crystal & space group & case & functional & remark & result & measured \\
\hline
ordered Mg0.5Zn0.5Te0.5Se0.5 & R3m & - & r²SCAN & - & lattice thermal conductivity κ_a at 300 K from r2SCAN BTE calculations 15.27 W/(m·K); phonon thermal conductivity along b at 300 K from r²SCAN Boltzmann transport calculations 15.27 W/(m·K); lattice thermal conductivity along the c axis at 300 K (BTE, r2SCAN) 11.45 W/(m·K); mean free path above which phonons carry half of the heat at 300 K (Boltzmann transport, r²SCAN) 99.1 nm; average lattice thermal conductivity κ_L at 300 K without isotope scattering (Boltzmann transport equation, r2SCAN) 14.75 W/(m·K); four-phonon (4ph) share of scattering among the phonons responsible for heat transport at 300 K from the Peierls–Boltzmann equation in r2SCAN 14.8 % & - \\
MgZn2Te3 & Imm2 & temperature: 900, bands: hse06, doping: 20 & r2SCAN's bands fitted to HSE06's (with spin-orbit coupling) & - & band gap E_g used in the calculation (HSE06 including spin–orbit interaction, overlap counted as negative) 2.27 eV & - \\
ilmenite-type ZnTiO3 & R-3 & gap: HSE06, wavelength: 589, thickness: 500 & r2SCAN with independent particles and HSE06's gap, at 589 nm & - & real part of the refractive index at 589 nm (provided the direct gap exceeds the photon energy) 2.25; double refraction at 589 nm (if that is longer than the direct-gap wavelength) 0.155 & - \\
NaV2O5 & Pmmn & - & r2SCAN+U & - & average volume per atom 12.2 Å³/atom & volume = 12.25 Å³/atom (295 K, diffraction) \\
half-Heusler PtYSb & - & - & r²SCAN & - & bulk elastic modulus 108 GPa & - \\
PaLuO4 & P4/mmm & - & Boltzmann equation in r2SCAN & - & relative coherence contribution to the lattice thermal conductivity at 300 K (BTE, r2SCAN) 5.00 %; anisotropy factor κ_lat(max)/κ_lat(min) at T = 300 K from the BTE with the r2SCAN meta-GGA 1.17; r2SCAN phonon thermal conductivity κ_ph in the direction of poorest heat conduction at 300 K 9.30 W/(m·K); average phonon broadening relative to mode frequency at 300 K from the BTE with the r2SCAN functional 2.80 %; average lattice thermal conductivity at 300 K from the Boltzmann transport equation with r2SCAN 10.38 W/(m·K) & - \\
Ti5Ca3O12 & R-3c & - & r2SCAN+U & - & heat of formation -3.37 eV atom⁻¹ & - \\
(110)-oriented MnCuKSe3 surface & P21/m & - & r²SCAN & - & workfunction 4.49 eV & - \\
(11-1)-oriented Y2GeO5 surface & C2/c & - & r2SCAN+rVV10 & - & surface energy γ 1.36 J/m² & - \\
Cu2CdSiTe2Se2 & Fmm2 & - & DD-r2SCANH with spin-orbit coupling & - & computed energy band gap 1.08 eV & - \\
Sn2Ba3 & P4/mbm & - & r²SCAN & the magnetic order is undecided & net magnetization 0.09 μ_B/atom & - \\
In4AsSe3 & I4/mmm & - & r2SCAN+rVV10 & - & polarization-dependent reflectance difference (633 nm) 6 points; CIELAB a* − b* 15.2 & - \\
(101)-oriented PdRe surface & P4/mmm & - & r²SCAN & - & workfunction 5.28 eV & - \\
Zr2MgO5 & Cmcm & temperature: 300, mass of: Mg, mass: 207.0 & Boltzmann equation in r2SCAN, with Mg's mass set to 207 & - & wave-like tunneling fraction of the lattice thermal conductivity at 300 K from the Boltzmann transport equation in r2SCAN with the mass of one element altered 6.93 %; r2SCAN BTE 4ph share of heat-carrying phonon scattering at T = 300 K with mass substitution on one element 8.7 %; phonon MFP at 50% κ_L accumulation at 300 K from the r2SCAN BTE with the atomic mass of one element modified 65.3 nm; r2SCAN phonon thermal conductivity in the a direction at 300 K from Boltzmann transport theory with one element's mass artificially altered 6.98 W/(m·K); phonon thermal conductivity along the b axis at T = 300 K from r²SCAN Boltzmann transport calculations with the mass of one atomic species modified 5.34 W/(m·K); κ_ph ∥ c (300 K, phonon BTE, DFT-r2SCAN, modified mass for one element) 5.45 W/(m·K) & - \\
HfMg2Sc2 & I4/mmm & - & Ziman's formula (on r2SCAN's electron-phonon coupling, with PBEsol's spin-orbit correction) & - & temperature coefficient of the phonon-limited resistivity at 300 K 0.359 % per K & - \\
BaBS3 & P1 & - & HSE06 & - & computed lowest direct bandgap 2.65 eV & - \\
Nb4ZrSr2O9 & P4/mmm & - & r²SCAN & - & heat of formation -2.92 eV atom⁻¹ & - \\
Dy3Ni7Be2 & R-3m & - & r²SCAN & - & average volume per atom 13.5 Å³/atom & - \\
Ag3AsSe4 & Pmn21 & - & QSGW with the vertex & - & vertex-corrected QSGW band gap 1.17 eV; lowest direct QP bandgap (QSGW incl. vertex correction) 1.17 eV & - \\
AuHf & P4/nmm & - & Meep, on r2SCAN & - & ER of the wire-grid polarizer (WGP) at 365 nm 31.4 dB; 365 nm transmittance as a wire-grid polarizer 67 % & - \\
Ni3Ti-type Pt3Ti & - & - & r²SCAN & - & hyperbolic window width ΔE 0.00 eV; CIELAB chroma 5; CIE 1976 lightness (L*) 82; a* (+ red, − green) 1; b* component in CIE L*a*b* color space -5; minimum principal-axis plasma energy ħω_p,min 1.51 eV & - \\
ZnMg2O3 & P-3m1 & - & r2SCAN+rVV10 & - & lattice thermal conductivity κ_a at 300 K from r2SCAN BTE calculations 15.66 W/(m·K); phonon thermal conductivity along b at 300 K from r²SCAN Boltzmann transport calculations 15.66 W/(m·K); lattice thermal conductivity along the c axis at 300 K (BTE, r2SCAN) 9.98 W/(m·K); mean free path above which phonons carry half of the heat at 300 K (Boltzmann transport, r²SCAN) 14.4 nm; average lattice thermal conductivity κ_L at 300 K without isotope scattering (Boltzmann transport equation, r2SCAN) 14.33 W/(m·K); four-phonon (4ph) share of scattering among the phonons responsible for heat transport at 300 K from the Peierls–Boltzmann equation in r2SCAN 8.4 % & - \\
Co4DyB & P6/mmm & - & r²SCAN & - & density 9.27 g/cm^3; E_hull (compound itself excluded from the hull) 47 meV atom⁻¹; DOS(E_F) 0.56 per eV per atom & - \\
InSb3Se6 & R3m & - & phonons at Γ and the response to a field (r2SCAN+rVV10) & - & static permittivity entered in the AMSET transport calculation 89.3; effective polar optical phonon energy ħω_po 21 meV & - \\
(11-23)-oriented GaHfCu2 surface & P63/mmc & - & r²SCAN & - & workfunction 4.15 eV & - \\
Ta2Ti3C4 & P-3m1 & - & r²SCAN & - & average volume per atom 11.4 Å³/atom & - \\
MoSr3O6 & R-3 & - & r²SCAN & - & G 38 GPa; Young's modulus E 101 GPa & - \\
GeAsTe2 & P4/mmm & - & r2SCAN+rVV10 & - & average volume per atom 25.6 Å³/atom & - \\
Li2CN2 & I4/mmm & - & r²SCAN & - & highest principal lattice thermal conductivity (LTC) at 300 K from an r2SCAN phonon BTE calculation 16.25 W/(m·K) & - \\
Cs5BiO & Immm & - & r2SCAN+rVV10 & - & density 4.91 g/cm^3; E_hull (compound itself excluded from the hull) 7 meV atom⁻¹; cohesive energy 2.13 eV atom⁻¹ & - \\
monoclinic NbAlO4 & - & - & r²SCAN & - & clamped-ion dielectric permittivity ε(∞) 3.90; lowest optical phonon frequency at Γ 125 cm⁻¹; highest Γ-point phonon frequency including LO–TO splitting 1041 cm⁻¹ & - \\
ZnPd2 & Pnma & - & r2SCAN, from the optical spectrum & - & plasma frequency of the Drude term 4.63 eV & - \\